First-principles data

Calculations on InGaBN$_3$ [Imm2] with GGA-PBEsol (remark: without LO-TO splitting) yield a maximum zone-center phonon frequency (no LO-TO splitting) of 890 cm-1.
With GGA-PBE, we obtain for LiI [Fm$\bar{3}$m] (+2% uniaxial strain along [001]) (remark: without LO-TO splitting) a maximum zone-center phonon frequency (no LO-TO splitting) of 120 cm-1. In the lab, LiI (Fm-3m) shows a highest zone-centre phonon of 144 cm⁻¹ (film, far-infrared transmission).
Calculations on AlB2-type ScB2 [P6/mmm] (at 1.5 GPa) with GGA-PBEsol (remark: without LO-TO splitting) yield a maximum zone-center phonon frequency (no LO-TO splitting) of 770 cm-1.
Calculations on TiBr$_2$ [Fm$\bar{3}$m] with PET-OMat-S (machine-learned potential) (remark: without LO-TO splitting) yield a maximum zone-center phonon frequency (no LO-TO splitting) of 158 cm-1.